First-principles data

DFT (PBEsol) gives CaMg₂S₃ [P-3m1, No. 164] a ΔHf of -1.71 eV atom⁻¹.
SevenNet-l3i5 (machine-learned potential) gives NiIn2 [Fm-3m] (+1% biaxial strain in the (001) plane) a lowest zone-center optical phonon frequency (negative if imaginary) of 109.4 1/cm.
DFT-LDA predicts that RbCd2BO3BrCl [R3] (remark: doubtful: it includes the strain energy of another functional's geometry) has a ΔHf of -1.80 eV atom⁻¹.
hybrid DFT (HSE06) gives La₄O [Pm-3m, No. 221] (-0.8% isotropic strain within the (110) plane) a calculated band gap of 0.00 eV.
DFT (PBEsol) gives Li₃UO₄ [I4/mmm, No. 139] a cell parameter a of 4.442 angstrom, a cell parameter along the c axis of 8.377 angstrom, a ρ of 6.486 g/cm^3, a mean nearest-neighbour distance of 2.071 angstrom, a minimum distance from O to its nearest neighbors of 2.002 angstrom and a longest O bond length in the first coordination shell of 2.223 angstrom.
hybrid DFT (HSE06) predicts that GaAl₂PAs₂ [P3m1, No. 156] has a calculated band gap of 1.94 eV.
PET-OMAD-S (machine-learned potential) gives In4PAs3 [P-4m2] a C44 of 35.37 GPa, a ν_VRH of 0.295, a Vickers hardness HV from an empirical formula of 3.985 GPa, a polycrystalline longitudinal elastic wave velocity vl of 4.102 km/s, an aggregate shear-wave velocity VS of 2.212 km/s and a Debye temperature (elastic) of 243.5 K.
r²SCAN+D3(BJ) predicts that CaAgBi [F-43m, No. 216] has a volume of 27.1 Å^3/atom.
DFT (PBEsol) gives InGa2AsP2 [I-4m2] a lowest zone-center optical phonon frequency (negative if imaginary) of 70.28 1/cm, a Tr(κL)/3 at 300 K of 30.86 W m⁻¹ K⁻¹, a lattice thermal conductivity perpendicular to the c axis at 300 K of 33.56 W m⁻¹ K⁻¹ and an average κL at 300 K (isotopically pure) of 31.37 W m⁻¹ K⁻¹.
DFT (r2SCAN) gives Sr₂Sn [Fm-3m, No. 225] a volume of 42.8 Å^3/atom. In experiments on Sr2Sn (Pnma), the volume is 37.94 Å³/atom (diffraction).
DSH gives Sr₂In₂O₅ [I-42m, No. 121] a calculated band gap of 4.19 eV.
hybrid DFT (HSE06) predicts that Cd4SeS2Te [Pm] has a volume of 28.6 Å^3/atom.
hybrid DFT (HSE06) predicts that Fe2P-type Pd₂Si has an electronic density of states near the Fermi level (within about 0.2 eV) of 0.167 states/eV per atom.
DFT (r2SCAN) gives Zr₂MgIn [I4/mmm, No. 139] an in-plane ρλ product of 10.17 10⁻¹⁶ Ω m² and a ρ0λ along c of 24.53 10⁻¹⁶ Ω m².
DFT (r2SCAN) predicts that SnSi₃Ge₃C [Cm, No. 8] has a volume of 19.6 Å^3/atom.
WC gives LaZnSi [P6₃/mmc, No. 194] an electronic density of states near the Fermi level (within about 0.2 eV) of 0.755 states/eV per atom.
SOGGA gives NbRu2RhAl2 [P4mm] a calculated band gap of 0.00 eV.
DFT (r2SCAN) gives ordered LiMg₀.₅Zn₀.₅Bi [P-4m2, No. 115] a ΔHf of -0.39 eV atom⁻¹.
HISS gives La₃Zn₂ [I4/mmm, No. 139] a volume of 29.9 Å^3/atom.
DFT (r2SCAN) predicts that Cr₃N₂ [R-3m, No. 166] (uniaxially strained by -0.8% along [1-100]) has a volume of 8.7 Å^3/atom.
SevenNet-0 (machine-learned potential) predicts that Na₂Li₂SnO₄ [C2/m, No. 12] (uniaxial [100] strain of +3%, laterally clamped) has an E_strain of 4.092 meV/atom and a σ_uniaxial (tensile > 0) of 3.399 GPa.
vdW-DF3-opt1 predicts that YC₆ [R-3m, No. 166] (same cell size and shape as CaC₆) has a calculated band gap of 0.00 eV.
SCAN+rVV10 predicts that Rb₂LaScS₄ [P-3m1, No. 164] (remark: doubtful) has a reciprocal of the direction-averaged inverse hole effective mass of 2.187 m_0.
optB88-vdW predicts that Cu₂HgBrCl₂I [P1, No. 1] ((001) in-plane biaxial strain of +1.6%, no out-of-plane cell relaxation) has a calculated smallest direct gap of 0.380 eV.
MS2 predicts that ordered HfIn₀.₅Ga₀.₅ [P4/mmm, No. 123] (remark: doubtful) has a ⟨vF⟩ of 4.401 10⁵ m/s.
DFT (r2SCAN) gives Ag4Zn2InGa [Cmmm] (+1.5% uniaxial strain along [001], other dimensions held) an electronic density of states near the Fermi level (within about 0.2 eV) of 0.279 states/eV per atom, an E_strain of 1.275 meV/atom and a σ_uniaxial (tensile > 0) of 1.597 GPa.
r²SCAN-L predicts that ordered Ba₀.₅Sr₀.₅F [R-3m, No. 166] ((0001) in-plane biaxial strain of +3%, no out-of-plane cell relaxation) has an electronic density of states near the Fermi level (within about 0.2 eV) of 0.257 states/eV per atom, a ⟨vF⟩ of 2.670 10⁵ m/s, an E_strain of 10.62 meV/atom and a mean in-plane stress σ∥ (positive = tensile) of 2.307 GPa.
r²SCAN+D3(BJ) gives ordered TiS₁.₅Se₀.₅ [P-3m1, No. 164] a ΔHf of -1.52 eV atom⁻¹.
MS0 predicts that Zr₂ZnIn [Cmmm, No. 65] has an electronic density of states near the Fermi level (within about 0.2 eV) of 0.689 states/eV per atom and a ⟨vF⟩ of 3.620 10⁵ m/s.
DFT (PBEsol) gives La₃Zn₂Ga [P4/mmm, No. 123] (remark: without LO-TO splitting) a highest Γ-point phonon frequency of 124 1/cm.
BEEF-vdW predicts that ordered In₀.₆₂₅Al₀.₃₇₅N [Cm, No. 8] has a volume of 13.9 Å^3/atom.
TM predicts that Pd₃Sn [R-3m, No. 166] has a volume of 15.8 Å^3/atom. In experiments on Pd3Sn (Pm-3m), the volume is 15.61 Å³/atom (diffraction).